DFT results

r2SCAN+SOC predicts that the (100) surface of PtIn5 (space group P21/m) (8.3 Å film) (remark: doubtful: it includes the strain energy of another functional's geometry) has an E<sub>surf</sub> of 0.59 J/m2. vdW-DF2 gives ruthenium on the tantalum site in Ta<sub>2</sub>PdS<sub>6</sub> (space group C2/m) (1 in 6) a density of states within about 0.4 eV of the Fermi energy of 0.239 states/eV per atom. GGA-PBEsol predicts that the neutral palladium vacancy (14-fold site) in Sc<sub>2</sub>Pd<sub>3</sub>Sn<sub>2</sub> (space group R3m) (28-atom cell) has a density of states within about 0.4 eV of the Fermi energy of 0.580 states/eV per atom. GGA-PBEsol predicts that CrPd<sub>8</sub> (space group I4/mmm) has a volumetric mass density of 11.65 g/cc, a mean nearest-neighbor separation of 2.691 angstrom, a unit-cell edge length a of 8.186 angstrom, a lattice parameter c of 3.844 angstrom and an average nearest-neighbor distance around Pd (CN = 12) of 2.728 angstrom. rev-vdW-DF2 gives HfPt<sub>2</sub>Se<sub>4</sub>TeS (space group P1) a formation energy from the elements of -0.66 eV atom⁻¹. HSE gives germanium on the silicon site in ilmenite-type ZnSiO<sub>3</sub> (space group R-3) (7.14% Ge) a calculated largest spacing between adjacent energy levels near the Fermi level of 5.778 eV and a calculated gap between the highest occupied and lowest unoccupied levels of 5.778 eV. HSE gives Mg<sub>2</sub>Cr<sub>2</sub>O<sub>7</sub>(110) (space group C2/m) (9.9 Å film) a valence band maximum below the vacuum level of 6.06 eV. r²SCAN gives aluminum on the zinc site (9-fold site) in Pt<sub>2</sub>Zn<sub>3</sub>Ge<sub>2</sub> (space group P6<sub>3</sub>/mmc) (1 in 18) a unit-cell edge length a of 4.208 angstrom, a lattice parameter c of 15.11 angstrom, an average of the 9 shortest interatomic distances from the doping site of 2.650 angstrom and a per-atom volume change ΔV/V<sub>0</sub> of 0.092 %. r²SCAN predicts that phosphorus on the selenium site in Ag<sub>2</sub>AlBSe<sub>4</sub> (space group I-4) (1 in 16) has a unit-cell edge length a of 5.835 angstrom, a lattice parameter c of 10.15 angstrom, an avg. dopant–NN distance of 1.941 angstrom and a per-atom volume change ΔV/V<sub>0</sub> of -1.063 %. rMS-RPBEl gives TaWMo<sub>2</sub>(010) (space group Immm) (6.7 Å film) an electron work function of 4.59 eV. r²SCAN gives GaSb a volume per atom of 28.9 Å³/atom. r²SCAN gives Au<sub>2</sub>Sn<sub>3</sub>(10-11) (space group R-3c) (11.7 Å film) a mean nearest-neighbor separation of 2.729 angstrom, a slab thickness d between the centres of the outermost atoms of 9.401 angstrom and a shortest interatomic contact of 2.704 angstrom. HSE predicts that the neutral silver vacancy in Y<sub>3</sub>Ag<sub>2</sub>Al (space group P-3m1) (36-atom cell, from the pure elements) (remark: doubtful: it includes the strain energy of another functional's geometry) has an energy of formation of 1.24 eV. r²SCAN gives Na4OI2 (space group I4/mmm) a unit-cell edge length a of 4.642 angstrom and a lattice parameter c of 15.94 angstrom. In experiments on it, a = 4.677, c = 16.02 Å (diffraction). SCAN gives strontium on the sodium site in NaBC (space group P6<sub>3</sub>/mmc) (12.5% Sr) (remark: doubtful: the moment doesn't fit the electron count, so bands are partly filled on this k-mesh) a total spin magnetic moment of the cell of 0.870 Bohr magnetons and a maximum spin magnetic moment on a single atom of 0.102 Bohr magnetons. BLYP predicts that a neutral hydrogen interstitial defect in MgZn<sub>6</sub>O<sub>7</sub> (space group R3m) (42-atom cell, from the pure elements) (remark: doubtful: it includes the strain energy of another functional's geometry) has an energy of formation of 2.01 eV.